According to r2SCAN+D3(BJ), RbTaOI2Br2 (#5) has a mean distance from Br to its nearest neighbour of 2.543 Å and a mean distance from I to its nearest neighbour of 2.778 Å.

At the r2SCANh level, LaZrN2I (P21/m) (at 2 GPa) shows a calculated band gap of 2.84 eV.

At the DFT-HSE06 level, anatase titania (biaxial ε∥ = -0.8%, (001) plane) shows a calculated smallest direct gap of 3.976 eV. Experiment gives unstrained TiO2 (anatase, I41/amd) a smallest direct gap of 3.98 eV (experiment quoted from earlier work).

According to r2SCAN+rVV10, Cd3Hg3Se2Te4 (#8) (+2.4% [010] uniaxial strain) has an energy relative to the unstrained cell of 2.102 meV/atom and a uniaxial stress, positive in tension of 0.850 GPa.

According to DFT-HSE06, Ca3GeO (#74) (biaxial ε∥ = +2.25%, (001) plane) has a volume of 21.8 Å³ per atom. Experiment gives unstrained Ca3GeO (Pm-3m) a volume of 21.14 Å³/atom (diffraction).

According to DFT (LDA), Ag2Cu3In (#189) has a density of states within about 0.2 eV of the Fermi level of 0.288 states/eV per atom.

According to DFT-HSE06, Sc2SbTe (#166) (using the Sc2SbSe cell parameters) (remark: without LO-TO splitting) has a highest zone-center phonon frequency of 267 cm⁻¹.

At the DFT (LDA) level, RbNa2H3 (#71) shows a calculated band gap of 2.75 eV.

According to GW (G₀W₀@HSE06), TaRhGe (F-43m) has a calculated smallest direct gap of 2.182 eV.

According to MACE-MPA-0 (machine-learned potential), MgCdS2 (#115) has a formation energy of -1.03 eV per atom.

According to DFT-r2SCAN, Ir3Mg (Cmmm) has an electron-phonon coupling constant λ of 0.597 and an electrons' mean free path at 300 K of 4.447 nm.

At the r2SCAN+D3(BJ) level, β-SeO2 (Pmc21) (+0.8% biaxial strain in the (001) plane) shows a volume of 14.3 Å³ per atom. Measurements on unstrained SeO2 (P42/mbc) find a volume of 14.58 Å³/atom (139 K, diffraction).

According to MS-B86bl, CaCu2Ag2 (#139) has a volume of 18.9 Å³ per atom.

According to HSE06+D3(BJ), W3MoS2Se6 (#156) ((0001) biaxial strain, ε∥ = +1.5%, ε⊥ = 0) has a calculated smallest direct gap of 1.041 eV, an energy relative to the unstrained cell of 7.366 meV/atom and a mean in-plane stress, positive in tension of 4.163 GPa.

At the HSE06+BSE level, NO2 (P-1) (at 2 GPa) shows a binding energy of the lowest direct exciton of 3.469 eV.

At the SCAN+rVV10 level, Hf3SeS (#63) (remark: doubtful: it includes the strain energy of another functional's geometry) shows a formation energy of -1.14 eV per atom.

At the DFT-r2SCAN level, GeSi9C2 (#25) (+2.4% [100] uniaxial strain) shows a volume of 16.8 Å³ per atom.

According to optPBE-vdW, SrCd2TeO6 (R-3) has an elastic constant C33 of 162.9 GPa, an elastic constant C44 of 51.64 GPa, a Poisson's ratio (Hill average) of 0.286, a longitudinal speed of sound in a polycrystal of 5.414 km/s, a transverse speed of sound in a polycrystal of 2.965 km/s and an elastic Debye temperature of 403.4 K.

According to DFT-PBEsol, Hg2Zn2Se3Te (#5) has a lowest optical phonon at the zone centre (negative if imaginary) of 28.07 cm⁻¹.

According to r2SCAN+D3(BJ), InGaSTe (#164) (biaxial ε∥ = -0.5%, (0001) plane) has an energy relative to the unstrained cell of 0.382 meV/atom and a mean in-plane stress, positive in tension of -0.440 GPa.

At the DFT-HSE06 level, Ta3Fe (P4/mmm) (remark: without LO-TO splitting) shows a highest zone-center phonon frequency of 238 cm⁻¹.

According to DFT-PBEsol, BaMnGe (#129) ((100) biaxial strain, ε∥ = -3%, ε⊥ = 0) (remark: doubtful: this method may have relaxed the cell to another structure than the given one) has a lowest optical phonon at the zone centre (negative if imaginary) of 62.10 cm⁻¹.

According to DFT-PBEsol, CuIn2 (#225) has a density of states within about 0.2 eV of the Fermi level of 0.338 states/eV per atom, a mean Fermi velocity of 12.71 10⁵ m/s, a shear modulus (Hill average) of 32.17 GPa, a Young's modulus (Hill average) of 83.80 GPa, an elastic constant C11 of 112.0 GPa and an elastic constant C12 of 50.11 GPa.

At the DFT (LDA) level, Ga2TeSe (#6) shows a volume of 26.6 Å³ per atom.